{"formula": "orthorhombic LaGaO3", "sg": "Pnma", "xc": "AM05, under hydrostatic pressure", "bulk modulus K [GPa]": 167, "experiment": "bulk modulus 172 GPa (isothermal equation of state from diffraction to 2.2 GPa)"}
{"formula": "rock-salt TiN", "xc": "RPBE", "bulk modulus K [GPa]": 263, "experiment": "bulk modulus 292 GPa"}
{"formula": "sperrylite (PtAs₂)", "xc": "PET-OMat, Reuss's bound at 300 K, on a structure that the potential relaxed and DFT didn't", "bulk modulus K [GPa]": 135, "experiment": "bulk modulus 224 GPa (cubic pyrite, powder, synchrotron X-ray diffraction in diamond anvil cell)"}
{"formula": "TbPO₄", "sg": "I4₁/amd", "xc": "vdW-DF2", "bulk modulus K [GPa]": 134}
{"formula": "bismuthinite (Bi₂S₃)", "sg": "Pnma", "xc": "optB86b-vdW, under hydrostatic pressure", "bulk modulus K [GPa]": 36, "experiment": "bulk modulus 36.6 GPa (pressure-volume equation of state)"}
{"formula": "grossular garnet Ca₃Al₂Si₃O₁₂", "xc": "BEEF-vdW", "bulk modulus K [GPa]": 151, "experiment": "bulk modulus 170.4 GPa (grossular, from measured single-crystal elastic constants)"}
{"formula": "Gd3Ga5O12", "sg": "Ia-3d", "xc": "AM05", "bulk modulus K [GPa]": 162, "experiment": "bulk modulus 171 GPa (garnet)"}
{"formula": "WB₄", "sg": "P6₃/mmc", "xc": "BLYP", "bulk modulus K [GPa]": 271, "experiment": "WB4 (hexagonal hP10, P63/mmc): bulk modulus 262.5 GPa (single crystal, 295 K, single-crystal X-ray diffraction under pressure to 54 GPa)"}
{"formula": "chalcopyrite ZnSnP2", "sg": "I-42d", "case": "on the r2SCAN structure", "xc": "RPA", "bulk modulus K [GPa]": 78, "experiment": "bulk modulus 69.4 GPa (chalcopyrite, 298 K)"}
{"formula": "C15 Laves phase TaV₂", "xc": "SCAN", "bulk modulus K [GPa]": 212, "experiment": "bulk modulus 194 GPa (C15, 298 K)"}
{"formula": "YAP (YAlO₃)", "xc": "r2SCAN+D3", "bulk modulus K [GPa]": 214, "experiment": "bulk modulus 192 GPa (GdFeO3-type perovskite, isothermal, from high-pressure compression)"}
{"formula": "bertrandite (Be₄Si₂O₇(OH)₂)", "xc": "AM05, Reuss's bound, as under hydrostatic pressure", "bulk modulus K [GPa]": 63, "experiment": "bulk modulus 70 GPa (bertrandite, single crystal, isothermal, static compression)"}
{"formula": "Nb₂SnC MAX phase", "xc": "PET-OMAD, Reuss's bound at 300 K, on a structure that the potential relaxed and DFT didn't", "bulk modulus K [GPa]": 152, "experiment": "bulk modulus 180 GPa (MAX phase)"}
{"formula": "monoclinic InNbO₄", "xc": "r2SCAN+rVV10", "bulk modulus K [GPa]": 185, "experiment": "bulk modulus 179 GPa (powder, synchrotron X-ray diffraction under pressure)"}
{"formula": "FeOCl", "sg": "Pmmn", "xc": "HSE06+D3", "bulk modulus K [GPa]": 42, "experiment": "bulk modulus 45 GPa (FeOCl type, 6 K, XRD equation of state)"}
{"formula": "bcc Mo", "xc": "rev-vdW-DF2", "bulk modulus K [GPa]": 270, "experiment": "bulk modulus 271 GPa"}
{"formula": "NbIr", "sg": "P4/mmm", "xc": "LAK", "bulk modulus K [GPa]": 253, "experiment": "bulk modulus 301 GPa (CuAu type)"}
{"formula": "B2 TiNi", "xc": "optB88-vdW", "bulk modulus K [GPa]": 166, "experiment": "bulk modulus 140 GPa (B2)"}
{"formula": "eulytite (Bi₄Si₃O₁₂)", "xc": "r2SCAN+rVV10", "bulk modulus K [GPa]": 73}
{"formula": "orthorhombic InVO₄", "xc": "AM05", "bulk modulus K [GPa]": 81, "experiment": "bulk modulus 69 GPa (CrVO4-type)"}
{"formula": "hexagonal close-packed Mg", "xc": "optB86b-vdW", "bulk modulus K [GPa]": 36, "experiment": "bulk modulus 35.5 GPa"}
{"formula": "Mn₃Al₂Si₃O₁₂", "sg": "Ia-3d", "xc": "BEEF-vdW", "bulk modulus K [GPa]": 160, "experiment": "bulk modulus 174.2 GPa (spessartine)"}
{"formula": "zircon-type ErVO₄", "xc": "BEEF-vdW", "bulk modulus K [GPa]": 129, "experiment": "bulk modulus 134 GPa (single crystal, single-crystal XRD in helium)"}
{"formula": "BaMgF₄", "sg": "Cmc2₁", "xc": "r2SCANh, Reuss's bound, as under hydrostatic pressure", "bulk modulus K [GPa]": 58, "experiment": "bulk modulus 60.65 GPa (orthorhombic, 293 K, adiabatic, Hill average of single-crystal constants, ultrasonic pulse)"}
{"formula": "wurtzite GaN", "xc": "DFT (LDA)", "bulk modulus K [GPa]": 203, "experiment": "bulk modulus 210 GPa (wurtzite, 300 K, adiabatic, from the measured elastic constants)"}
{"formula": "fluorite-type SrF₂", "xc": "vdW-DF3-opt2", "bulk modulus K [GPa]": 73, "experiment": "bulk modulus 70.09 GPa (fluorite, 298 K, isothermal, ultrasonic pulse)"}
{"formula": "B1 NbC", "xc": "OFR2", "bulk modulus K [GPa]": 310, "experiment": "bulk modulus 300 GPa (room-temperature experiment of Brown et al. 1966)"}
{"formula": "bcc Na", "xc": "DFT-r2SCAN", "bulk modulus K [GPa]": 8, "experiment": "bulk modulus 6.8 GPa (300 K)"}
{"formula": "CoS₂", "sg": "Pa-3", "xc": "PET-OMat, Reuss's bound at 300 K, on a structure that the potential relaxed and DFT didn't", "bulk modulus K [GPa]": 121, "experiment": "bulk modulus 118.3 GPa (cattierite, single crystal, isothermal, linear P-V fit to 3.6 GPa, static compression)"}
{"formula": "LiCrGe₂O₆", "sg": "P2₁/c", "xc": "PBE0", "bulk modulus K [GPa]": 107}
{"formula": "ThO₂", "sg": "Fm-3m", "xc": "AM05", "bulk modulus K [GPa]": 198, "experiment": "bulk modulus 195.3 GPa"}
{"formula": "beta-brass (CuZn)", "sg": "Pm-3m", "xc": "BLYP", "bulk modulus K [GPa]": 92, "experiment": "bulk modulus 116.2 GPa (298 K, adiabatic)"}